Calculated properties

Task: estimate the PBEsol result for NiTa2O6 (nickel tantalate) (P-1) (+2% biaxial strain in the (001) plane).
Answer: longest distance from Ta to its first shell of neighbours 2.289 Å and strain normal to the (001) plane -1.460 %

Task: estimate the PBEsol result for CSi7 (R3) (+1.6% biaxial strain in the (0001) plane, other dimensions held).
Answer: calculated band gap 0.00 eV

Task: estimate the PBE result for Pb2FeSe2Te (P3m1).
Answer: magnetic moment 0.62 μB per atom

Task: estimate the MACE-MPA-0 (machine-learned potential) result for ordered Cd0.2Hg0.8S0.8Te0.2 (R3m) (remark: without LO-TO splitting).
Answer: highest zone-center phonon 254 cm⁻¹

Q: What does r2SCAN give for Sc2InN3 (P4/mmm) (remark: without LO-TO splitting)?
A: The highest zone-center phonon is 638 cm⁻¹.

In experiments on NiI2 (CdCl2 type, R-3m) at ambient pressure, a = 3.895, c = 19.63 Å (X-ray diffraction) and the density is 5.834 g/cm³ (298 K).
Q: What does rev-vdW-DF2 give for NiI2 (nickel iodide) (R-3m) (at 3 GPa)?
A: The lattice constant a is 3.822 Å, the lattice constant c is 18.29 Å, the density is 6.726 g/cm³, the mean distance to the nearest neighbour is 2.672 Å and the mean distance from the I site to its 3 nearest neighbours is 2.672 Å.

Task: estimate the vdW-DF result for Ag6AsPO8 (P23).
Answer: calculated band gap 0.00 eV

Q: What does PBEsol give for ordered Hf0.5Zr1.5MoN3 (P-3m1) (-1% biaxial strain in the (11-20) plane)?
A: The density of states within about 0.4 eV of the Fermi level is 0.418 states/eV per atom, the energy relative to the unstrained cell is 4.445 meV/atom and the mean in-plane stress, positive in tension is -6.083 GPa.

Task: estimate the MACE-MPA-0 (machine-learned potential) result for KFe2S6 (Fd-3m) (remark: not the ground state).
Answer: bulk modulus 49 GPa

Task: estimate the PBEsol result for 4H-silicon carbide (P63mc) (at 6 GPa).
Answer: change in volume -2.533 %

Task: estimate the PBEsol result for pyrite-type ruthenium ditelluride (at 6 GPa).
Answer: density of states within about 0.4 eV of the Fermi level 0.558 states/eV per atom

Task: estimate the PBE result for a free-standing 2D crystal of NiPS3 (nickel phosphorus trisulfide) (remark: not the ground state).
Answer: magnetic moment 0.39 μB per atom

Q: What does PET-OMat-S+D3(BJ) (machine-learned potential) give for ordered BaZr0.5Ti0.5O3 (Fm-3m) (+1.5% uniaxial strain along [110]) (remark: without LO-TO splitting)?
A: The highest zone-center phonon is 757 cm⁻¹.

Experimentally, Se (P3121) has a volume of 27.10 Å³/atom (diffraction).
Q: What does PBE+D3(BJ) give for Se (selenium) (P3121)?
A: The volume is 24.2 Å³ per atom.

Q: What does PBEsol give for Ba2LaSbO6 (R-3)?
A: The lattice constant a is 6.114 Å, the lattice constant c is 14.73 Å, the density is 6.595 g/cm³ and the mean distance to the nearest neighbour is 2.186 Å.

Measurements on BaTiO3 (P4mm) find a formation enthalpy of -397.6 kcal/mol, or -3.448 eV/atom (298 K).
Task: estimate the PBE result for tetragonal barium titanate (P4mm).
Answer: formation energy -3.07 eV per atom